Computed values

formula  space group  system  functional  remark  result  experiment
Hf$_2$In$_2$N  R$\bar{3}$m  -  GGA-PBEsol  -  volume 18 Å³/atom  -
Ca$_2$SnF$_8$  C2/m  under +0.75% shear between [010] and [001]  GGA-PBEsol  -  energy relative to the unstrained cell 0.037 meV/atom; shear stress 0.115 GPa  -
BaSrAgBi  F$\bar{4}$3m  at 6 gigapascals  PBEsol+D3  -  lowest optical phonon at the zone centre (negative if imaginary) 75.37 cm⁻¹  -
CdZn3Se4  R3m  +2.4% biaxial strain in the (11-20) plane  HSE  -  calculated smallest direct gap 1.590 eV; energy relative to the unstrained cell 9.362 meV/atom; mean in-plane stress, positive in tension 2.504 GPa  CdZn3Se4 (alloy, F-43m): band gap = 2.46 eV (film, 15 K, photoluminescence)
alpha-AgAlO$_2$  -  -  r²SCAN  -  lowest optical phonon at the zone centre (negative if imaginary) 96.72 cm⁻¹; mean lattice thermal conductivity at 300 K 45.77 W/(m K); lattice thermal conductivity across the c axis at 300 K 48.48 W/(m K); lattice thermal conductivity along the c axis at 300 K 40.34 W/(m K); mean lattice thermal conductivity at 300 K with a single isotope of each element 46.33 W/(m K)  -
VRh$_3$Ga$_2$  P4/mmm  -  HSE  -  density of states within about 0.2 eV of the Fermi level 0.321 states/eV per atom  -
InGa$_3$AsBi$_3$  Amm2  -  LAK  -  calculated band gap 0.0 eV  -
Ta$_5$W$_3$  P4/mmm  -  r²SCAN  -  volume 17 Å³/atom  -
TiNbRu$_3$Ga  Amm2  -  HSEsol  -  density of states within about 0.2 eV of the Fermi level 0.109 states/eV per atom  -
TiPdGe  P-62m  +3.6% biaxial strain in the (0001) plane, other dimensions held  r²SCAN  -  mean distance to the nearest neighbour 2.629 Å; shortest distance from Ge to its first shell of neighbours 2.546 Å; longest distance from Ge to its first shell of neighbours 2.790 Å  -
Fe$_6$ZnGe  P4/mmm  -  GGA-PBEsol  -  volume 12 Å³/atom  -
Ba$_2$AgAuO$_4$  C2/m  -  OFR2  -  volume 18 Å³/atom  -
LiSeAsS  Pm  -  PET-OMAD-S (machine-learned potential)  -  lowest optical phonon at the zone centre (negative if imaginary) 98.91 cm⁻¹  -
Li$_2$NaTa$_3$O$_9$  P$\bar{3}$m1  -  DD-r2SCANH  -  calculated band gap 4.5 eV  -
Rb$_2$AuBr  Fm$\bar{3}$m  -  vdW-DF-cx  -  volume 33 Å³/atom  -
TlHgInCl6  P312  -  TASK  -  mean electron effective mass 1.54 m_e  -
TaNbAs$_2$P$_2$  P$\bar{1}$  -  r2SCAN+D3(BJ)-ATM  -  volume 17 Å³/atom  -
K2LiScI3Br3  Cm  -  GGA-PBEsol  doubtful  mean electron effective mass 1.88 m_e  -
KCd2InSe2S2  Fmm2  -  rMS-RPBEl  doubtful: it relaxed to a cell whose proportions differ from the given one's by over 8%  mean electron effective mass 0.17 m_e  -
Ta$_5$Mo$_3$  Pmm2  -  OFR2  -  density of states within about 0.2 eV of the Fermi level 0.829 states/eV per atom  -
HgTl$_2$F$_2$  I4/mmm  -  PET-MAD-S 1.6 (machine-learned potential)  -  volume 25 Å³/atom  -
SnGe  P$\bar{3}$m1  (0001)-plane biaxial strain: +0.8%  GGA-PBEsol  -  volume 29 Å³/atom  -
In$_2$AlAs$_3$  P$\bar{3}$m1  -  r²SCAN  -  formation energy -0.2 eV/atom  -
Li$_5$TaO$_5$  C2/m  -  PET-OMAD-S+D3(BJ) (machine-learned potential)  -  volume 9 Å³/atom  -